First-principles data

cubic WO3, +1.2% uniaxial deformation along [111]; DFT-PBE; mean atomic volume: 14 A^3/atom [lab value: unstrained WO3 (P21/c): volume 13.24 Å³/atom (diffraction)]
ZnSnSSe (P4/mmm); PET-MAD-S 1.6 (machine-learned potential); B_0: 64 GPa
γ-P3N5, -2.4% uniaxial deformation along [001]; DFT-PBEsol; elastic strain energy: 3.286 meV atom⁻¹; longitudinal stress in uniaxial tension (+) or compression (−): -4.522 GPa
CaZrO3 (P3m1), +1% biaxial strain in the (0001) plane; rigid-ion Morse (force field); elastic strain energy: 2.816 meV atom⁻¹; mean biaxial stress (tension positive): 3.428 GPa